{"compound": "Mo2NiRu", "space_group": "Pmm2, orthorhombic", "method": "r²SCAN", "average volume per atom [Å3/atom]": 14}
{"compound": "Sr2RhAg", "space_group": "P4/mmm", "method": "PET-OMAD-S (machine-learned potential)", "average volume per atom [Å3/atom]": 25}
{"compound": "LuNaTe2", "space_group": "P-3m1, trigonal", "method": "PBEsol", "average volume per atom [Å3/atom]": 30}
{"compound": "BaCu2Ge2Lu", "space_group": "P-3m1, trigonal", "method": "PBEsol", "average volume per atom [Å3/atom]": 21}
{"compound": "stannite CdCu2S4Sn", "system": "+3.6% [100] uniaxial strain", "method": "r²SCAN", "average volume per atom [Å3/atom]": 21}
{"compound": "Na3S4Sb", "space_group": "I-43m, cubic", "observed": "Na3S4Sb (P-421c): volume 23.39 Å³/atom (diffraction)", "method": "r²SCAN", "average volume per atom [Å3/atom]": 23}
{"compound": "InAl4PSb4", "space_group": "I-4", "method": "HSE06", "average volume per atom [Å3/atom]": 28}
{"compound": "Cu2GaInS4", "space_group": "I-42m, tetragonal", "method": "PBEsol", "average volume per atom [Å3/atom]": 19}